LaZn5 [P6/mmm] by r2SCAN => ΔEf -0.35 eV atom⁻¹ [observed: formation enthalpy -188 kJ/mol, or -0.325 eV per atom (give or take 0.039, at 298 K, by solution calorimetry in tin)]
Hg2SeS [P-4m2] by r2SCAN+rVV10 => ΔEf -0.21 eV atom⁻¹
CaMgF4 [Cmc21] by r2SCAN => ΔEf -3.98 eV atom⁻¹
Sr3BiF4 [P4/mmm] by r2SCAN => ΔEf -3.44 eV atom⁻¹
RbPbSnH [P3m1] by r2SCAN+rVV10 => ΔEf -0.19 eV atom⁻¹
BiRhS [P2_13] by r2SCAN => ΔEf -0.50 eV atom⁻¹
Ca3N2H4 [R-3m] by r2SCAN+rVV10 => ΔEf -0.84 eV atom⁻¹
ScKrF3 [Pm-3m] by rev-vdW-DF2 => ΔEf -3.10 eV atom⁻¹
ThBeAlC2 [P3m1] by vdW-DF-cx => ΔEf -0.27 eV atom⁻¹
La5LuF18 [P1] by r2SCAN => ΔEf -4.47 eV atom⁻¹
GaSCl [Pnnm] by vdW-DF3-opt2 => ΔEf -0.97 eV atom⁻¹
CaZnSn2O6 [R3] by r2SCAN => ΔEf -2.09 eV atom⁻¹
SrSn2As2 [P6_3mc] by r2SCAN+rVV10 => ΔEf -0.62 eV atom⁻¹
phosphoryl fluoride [P-3m1] by r2SCAN+rVV10 => ΔEf -2.67 eV atom⁻¹
TlTaSe2 [P-6m2] by r2SCAN => ΔEf -0.78 eV atom⁻¹
Bi2SbSe3 [P-3m1] by r2SCAN+rVV10 => ΔEf -0.36 eV atom⁻¹